## BiMg₂InO₆ (#146)
r2SCAN results
net magnetic moment μ: 0.0 Bohr magnetons per atom

## sulvanite (Cu₃VS₄)
r²SCANh results
net magnetic moment μ: 0.0 Bohr magnetons per atom

## ramsdellite TiO₂
HSE06 results
net magnetic moment μ: 0.0 Bohr magnetons per atom

## Li₂RuO₃ (#12)
HSE06 results
net magnetic moment μ: 0.3 Bohr magnetons per atom

## L10 FePt
r2SCAN results
net magnetic moment μ: 1.8 Bohr magnetons per atom
measured: net moment 1.7 μB/atom

## Ti₂Ni₃Be (#194)
r2SCAN results
net magnetic moment μ: 0.3 Bohr magnetons per atom

## Rb₃AlO₃ (#12)
r2SCAN results
net magnetic moment μ: 0.0 Bohr magnetons per atom

## double perovskite Ca₂NiOsO₆
r2SCAN results
net magnetic moment μ: 0.0 Bohr magnetons per atom
measured: saturation moment per atom 0.048 μB (powder, 5 K, SQUID hysteresis loop to 5 T)

## Co7O2(AsO6)(AsO4) (Imma)
r²SCAN+U results
net magnetic moment μ: 0.0 Bohr magnetons per atom

## MgCd₂ZnTe₄ (#82)
HSE06+D3 results
net magnetic moment μ: 0.0 Bohr magnetons per atom

## LiFeOF2 (C2/c)
r²SCAN+U results
net magnetic moment μ: 0.0 Bohr magnetons per atom

## Li2Mg3Si2 (R3m)
LAK results
net magnetic moment μ: 0.0 Bohr magnetons per atom

## Cs2Pd3 (C2/m)
r2SCAN results
remark: the magnetic order is undecided
net magnetic moment μ: 0.0 Bohr magnetons per atom

## BaCuB₂O₅ (#5)
r²SCAN+U results
remark: the magnetic order is undecided
net magnetic moment μ: 0.1 Bohr magnetons per atom

## Li₂Sr₉Zn₄O₁₄ (#12)
HSE06 results
net magnetic moment μ: 0.0 Bohr magnetons per atom

## Ti5Fe4Sb4 (R3m)
r2SCAN results
net magnetic moment μ: 0.0 Bohr magnetons per atom

## GeV4S8 (F-43m)
r2SCAN results
remark: the magnetic order is undecided
net magnetic moment μ: 0.0 Bohr magnetons per atom

## BaIn₄Se₇ (#31)
HSE06 results
net magnetic moment μ: 0.0 Bohr magnetons per atom

## K₂BaSb₂O₇ (#139)
r2SCAN results
net magnetic moment μ: 0.0 Bohr magnetons per atom

## V₁₃Rh₃ (#38)
r2SCAN results
net magnetic moment μ: 0.0 Bohr magnetons per atom

## Li2MgSi (P-43m)
r2SCAN results
net magnetic moment μ: 0.0 Bohr magnetons per atom

## BiSbSe₃ (#62)
HSE06+D3 results
net magnetic moment μ: 0.0 Bohr magnetons per atom

## Ca₂Cd₃Sn₆ (#63)
r2SCAN results
net magnetic moment μ: 0.0 Bohr magnetons per atom

## SrP₂ (#33)
r2SCAN results
net magnetic moment μ: 0.0 Bohr magnetons per atom

## CuIn₃As₂Te₂ (#115)
HSE06+D3 results
net magnetic moment μ: 0.0 Bohr magnetons per atom

## Sc2Si (Pnma)
r²SCAN+rVV10 results
net magnetic moment μ: 0.6 Bohr magnetons per atom

## TiF (R-3m)
r²SCAN+rVV10 results
net magnetic moment μ: 0.0 Bohr magnetons per atom

## Li4Fe3GaO8 (P-4m2)
r²SCAN+U results
net magnetic moment μ: 0.0 Bohr magnetons per atom

## Mn₂Pd₃ (#139)
r2SCAN results
net magnetic moment μ: 0.0 Bohr magnetons per atom

## NdTiGe (#129)
PBEsol results
remark: 4f moments left out; the magnetic order is undecided
net magnetic moment μ: 0.0 Bohr magnetons per atom

## A-site-ordered perovskite LaCu₃Ru₄O₁₂
r2SCAN results
net magnetic moment μ: 0.2 Bohr magnetons per atom

## Hf5CuSn3 (P63/mcm)
PBEsol results
net magnetic moment μ: 0.0 Bohr magnetons per atom